DFT results

TaNbN2 (space group P-6m2), neutral N vacancy, 36-atom cell; DFT-r2SCAN; density of states within about 0.4 eV of the Fermi energy: 0.157 states/eV per atom
ZrO2 (space group P42/nmc), (100) surface, 3.6 Å film; DFT-PBEsol; surface energy per unit area: 0.94 J/m² [lab value: ZrO2 (tetragonal, P42/nmc): mean surface energy = 0.9 J/m² (nanostructure, surface enthalpy, nanocrystalline samples, area from XRD crystallite size, oxide melt solution calorimetry)]
NiIBr (space group R3m, rhombohedral), 2D sheet, number of layers: 2; DFT (LDA); highest spin magnetic moment among all atomic sites: 0.000 μ_B
TaSi4C5 (space group P3m1, trigonal), V_Si^0 (site 2 of 4), vs. pure elements, 40 atoms/cell; DFT-PBEsol; ΔEf: 5.45 eV
ordered YAl0.5In2.5 (space group I4/mmm, tetragonal); optB88-vdW (remark: doubtful: it includes the strain energy of another functional's geometry); alloy formation enthalpy from the Pm-3m parent compounds YAl3 and YIn3: 27.54 meV per atom
ordered AlTa0.5Nb0.5O4 (space group Cm, monoclinic); vdW-DF-cx (remark: doubtful: it includes the strain energy of another functional's geometry); alloy formation enthalpy from the Cmc21 parent compounds AlTaO4 and AlNbO4: 1.306 meV per atom
CuAgInSn (space group P3m1, trigonal), (11-20) facet, 8.5 Å slab; DFT-PBEsol; ⟨dNN⟩: 2.624 Å; slab thickness d between the centres of the outermost atoms: 6.948 Å; shortest nearest-neighbor distance: 2.450 Å
3C-SiC (space group F-43m); MS2; enthalpy of mixing ΔH_mix with respect to pure Fd-3m carbon and Fd-3m silicon: -232.9 meV per atom
ordered Ga0.5Al0.5As0.5P0.5 (space group Cm, monoclinic), (010) facet, 11.8 Å slab; DFT-r2SCAN; ⟨dNN⟩: 2.368 Å; slab thickness d between the centres of the outermost atoms: 10.44 Å; shortest nearest-neighbor distance: 2.315 Å
rutile SnO2 (space group P4_2/mnm, tetragonal), (100) facet, 4.8 Å slab; DFT-PBEsol; surface energy per unit area: 1.29 J/m²
ordered Al0.625Ga0.375Te0.5Se0.5, Ga_Se^0 (site 1 of 3) in a sheet, calculated in a cell of 32 atoms; DFT-PBEsol; thickness between the outermost atoms: 5.283 Å; average outward displacement of the defect's nearest neighbors: 0.263 Å; maximum atomic displacement in the host lattice: 0.745 Å
ZnTe (space group F-43m), (110) surface, 19.7 Å film; DFT-PBE; ionisation energy: 5.17 eV [lab value: ionisation energy = 5.76 eV ((110) face)]
Co3Ge2SeS (space group R3m); DFT-r2SCAN; density of states within about 0.4 eV of the Fermi energy: 0.539 states/eV per atom
Mn2FeSn (space group Ama2, orthorhombic), (100) facet, 6.3 Å slab; DFT-PBEsol; surface energy per unit area: 1.82 J/m²
ScNbSiGe (space group Pmc21), (010) surface, 15.5 Å film; DFT-PBE; WF: 4.07 eV
InGaMgO4 (space group R3m), (11-20) surface, 6.6 Å film; MACE-MPA-0 (machine-learned potential); surface energy per unit area: 1.05 J/m²
ordered PtGe0.5Si0.5 (space group Pmn2_1, orthorhombic), (100) facet, 5.5 Å slab; DFT-PBEsol; ⟨dNN⟩: 2.411 Å; slab thickness d between the centres of the outermost atoms: 3.812 Å; shortest nearest-neighbor distance: 2.370 Å
ordered Cd0.75Zn0.25S (space group P-43m, cubic); WC; calculated maximum gap around the Fermi energy: 1.133 eV; calculated energy of the lowest unoccupied state relative to the highest occupied state: 1.133 eV
Ga3Al2NP4 (space group Cm, monoclinic), Ga_i^0, vs. pure elements, 30 atoms/cell; DFT-PBEsol; ΔEf: 0.51 eV
Sn2SiGeO8 (space group Pmmm); DFT-PBEsol; average electron effective mass: 0.22 m_e
WMo2S6 (space group Cm, monoclinic), Fe_Mo (site 2 of 2), substitution level 1/6; PBE+D3(BJ); a-axis lattice constant: 12.10 Å; b lattice parameter: 3.147 Å; length of lattice vector c: 9.408 Å; mean dopant-site bond length (CN = 6): 2.292 Å; relative change in volume per atom: -0.671 %
Ni2ZnCu (space group Fm-3m, cubic), (110) facet, 6.0 Å slab; DFT (LDA) (remark: doubtful); density of states within about 0.2 eV of the Fermi energy: 0.584 states/eV per atom
ZnCdO2 (space group P-4m2); DFT-r2SCAN (remark: doubtful: it includes the strain energy of another functional's geometry); alloy formation enthalpy from the F-43m parent compounds ZnO and CdO: 24.20 meV per atom
ordered TiSi0.75Ge0.25 (space group Fmmm, orthorhombic); optB88-vdW (remark: doubtful: it includes the strain energy of another functional's geometry); formation enthalpy: -0.44 eV/atom